Computed values

TiGe2O6 [C2], (0 0 1) surface plane, 5.9 Å slab by GGA-PBE -> average nearest-neighbor distance ⟨dNN⟩ 1.715 angstrom, distance between the top and bottom atomic planes of the slab 4.651 angstrom, separation of the closest pair of atoms 1.646 angstrom
ordered Ge1.5Si1.5N4 [C2], neutral V_N (site 4 of 4), pure-element reservoirs, 28-atom supercell by DFT-LDA (remark: doubtful: it includes the strain energy of another functional's geometry) -> E_f 4.92 eV
diamond cubic Si [Fd-3m], (111) surface, 9.5 Å film, hydrogen-capped by DFT-LDA -> EA 3.92 eV
Ag2CuSn [Pmn21], (1 0 0) surface plane, 4.6 Å slab by DFT-LDA (remark: doubtful: it includes the strain energy of another functional's geometry) -> γ_surf 0.98 J/m²
Zr2TiSnS5Se3, freestanding sheet by SevenNet-0 (machine-learned potential) -> enthalpy of formation -1.12 eV atom⁻¹
ordered In0.5Ga0.25Al0.25P [R3m] by GGA-PBE -> cell parameter a 4.052 angstrom, unit cell dimension c 39.79 angstrom
C [Ia-3], Ga substituting for C, 1 in 32 by GGA-PBEsol -> net μ_spin per cell 0.913 μ_B, maximum spin magnetic moment on a single atom 0.258 μ_B
Fe2CoNi [P4/mmm] by MEAM (force field) -> bulk elastic modulus 196 GPa
NbMo3S8 [Pmm2], neutral V_S (site 2 of 4), 24-atom simulation cell by GFN1-xTB (tight binding) (remark: doubtful: it relaxed to a cell whose proportions differ from the given one's by over 8%) -> density of states N(E) averaged over approximately EF ± 0.4 eV 0.414 states/eV per atom
stage-1 LiC6, (10-10) surface plane, 7.5 Å slab by GGA-PBEsol -> E_vac − EF 5.54 eV
chalcopyrite CuBSe2 [I-42d] by DFT-LDA -> atomic volume 16.2 Å³ per atom
anatase HfO2, neutral V_O, supercell size: 30 atoms, chemical potential limit: Hf-rich by MACE-MPA-0 (machine-learned potential) -> E_f 0.30 eV
orthorhombic MnP [Pnma], (001) surface, 8.8 Å film by GGA-PBE -> net magnetization 0.90 μB/atom
A15 Nb3Ga by GGA-PBEsol -> density of states N(E) averaged over approximately EF ± 0.4 eV 1.252 states/eV per atom
ordered Mg0.5Zn0.5O [R-3m], Au_Zn, 6.25% gold-substituted, -1.5% equibiaxial strain in (0001) ∥ cubic {111} by HSE (remark: doubtful) -> theoretical widest band gap in the vicinity of the Fermi level 1.874 eV; vs lab value: Mg0.5Zn0.5O (alloy, P63mc): band gap 4.5 eV (film)
ordered Hf0.5Zr0.5NiAl [P-62m], neutral V_Zr, 36-atom simulation cell by GGA-PBEsol -> density of states N(E) averaged over approximately EF ± 0.4 eV 0.590 states/eV per atom
AlF3 [Pm-3m] by PW91 -> theoretical widest band gap in the vicinity of the Fermi level 7.719 eV, theoretical electronic gap between occupied and empty levels 7.719 eV; vs lab value: AlF3 (R-3c): band gap 11.0 eV (approximate value)
ordered In0.25Ga0.75Se0.5S0.5 [Pm], freestanding sheet, 2L by PBE+D3(BJ) -> theoretical Eg (direct) 1.631 eV
FePtNi2 [Pmmm], (1 1 0) surface plane, 4.2 Å slab by EAM (force field) -> γ_surf 2.22 J/m²
LaYO3 [P3m1] by GGA-PBEsol -> atomic volume 14.6 Å³ per atom
InBPSb [R3m], neutral V_In, pure-element reservoirs, 28-atom supercell by GGA-PBE -> E_f 2.03 eV
ordered AgBr0.75Cl0.25 [Pm-3m] by r²SCAN -> highest Γ-point phonon frequency of the simulation cell 140.9 cm^-1, formation energy referenced to the Fm-3m phases of AgCl and AgBr 4.554 meV per atom
Zn2HfO4 [I41/amd], N_O, substituted fraction x = 1/16 by DFT-LDA (remark: doubtful) -> net μ_spin per cell 0.991 μ_B
3R-WS2 [R3m], sheet, 1 layer by DFT-LDA -> EA 4.01 eV
ordered Hf0.8Ti0.2N [C2/m] by GGA-PBEsol -> density of states N(E) averaged over approximately EF ± 0.4 eV 0.346 states/eV per atom
hcp Cd [P63/mmc] by DFT-LDA -> atomic volume 19.5 Å³ per atom; vs lab value: volume 21.59 Å³/atom (diffraction)
cinnabar HgTe, (10-10) surface plane, 10.9 Å slab by GGA-PBE -> ionization potential (IP) 5.13 eV; vs lab value: HgTe (F-43m): ionisation energy 5.5 eV (photoelectric threshold)
MoSiC2 [P63mc], (11-20) surface plane, 7.8 Å slab by r²SCAN -> density of states N(E) averaged over approximately EF ± 0.2 eV 0.427 states/eV per atom
NbSnS3Se [Cm], Sb_S (site 5 of 6), substituted fraction x = 1/18 by r2SCAN+D3(BJ) -> cell parameter a 13.16 angstrom, lattice parameter b 3.584 angstrom, unit cell dimension c 13.60 angstrom, average distance from the dopant site to its nearest neighbor 2.474 angstrom, relative change in volume per atom 2.184 %
Fe3Ni2 [C2/m] by GGA-PBE -> net magnetization 1.82 μB/atom; vs lab value: Fe0.6Ni0.4 (alloy, Fm-3m): saturation moment per atom 1.78 μB (magnetisation)
W2ZrMoSe8, freestanding sheet by GGA-PBE -> theoretical bandgap 0.00 eV
ZrVS2Se2 [Pm], sheet, 1 layer by vdW-DF2 -> net magnetization 0.18 μB/atom